InAlPSb in R3m / PET-OMat-S (machine-learned potential) / atomic volume 28.0 A^3/atom
HfSn in R-3m / PET-MAD-S 1.6 (machine-learned potential) / atomic volume 22.1 A^3/atom [measured: HfSn (P213): volume 21.88 Å³/atom (diffraction)]
A15 Ta3Sn / PBE / atomic volume 18.9 A^3/atom [measured: volume 18.36 Å³/atom (diffraction)]
zinc-blende GaP in F-43m / PBEsol / atomic volume 20.1 A^3/atom [measured: volume 20.24 Å³/atom (diffraction)]
tetragonal Al2AsPO8 in I-4 / MACE-MPA-0 (machine-learned potential) / atomic volume 16.9 A^3/atom
orthorhombic TiNbO4 in Pmn2_1 / PBEsol / atomic volume 11.0 A^3/atom
tetragonal CsTlIBr2 in P4/mmm / PBE / atomic volume 43.4 A^3/atom
monoclinic ordered Na1.5Li0.5CO3 in Cm / MACE-MPA-0+D3(BJ) (machine-learned potential) / atomic volume 11.5 A^3/atom
cubic Al3Ag in Pm-3m / EAM (force field) / atomic volume 16.7 A^3/atom
CsCl-type TiCo / RPBE (remark: doubtful) / atomic volume 13.4 A^3/atom
monoclinic Ge2BiSbTe4Se in Cm / PBEsol / atomic volume 29.7 A^3/atom
trigonal S in P3_121 / MACE-MPA-0+D3(BJ) (machine-learned potential) (remark: doubtful: it relaxed to a cell whose proportions differ from the given one's by over 8%) / atomic volume 27.0 A^3/atom [measured: S (Fddd): volume 25.78 Å³/atom (diffraction)]
orthorhombic Sn3HgSeTe3 in Amm2 / LDA / atomic volume 28.6 A^3/atom
rhombohedral ordered Ga0.2Al0.8P in R3m / PBE / atomic volume 20.9 A^3/atom
rhombohedral ordered Sn2.5Ge0.5C2 in R3m / r2SCAN / atomic volume 18.2 A^3/atom
orthorhombic NbWSi4 in Cmmm / PBEsol / atomic volume 13.9 A^3/atom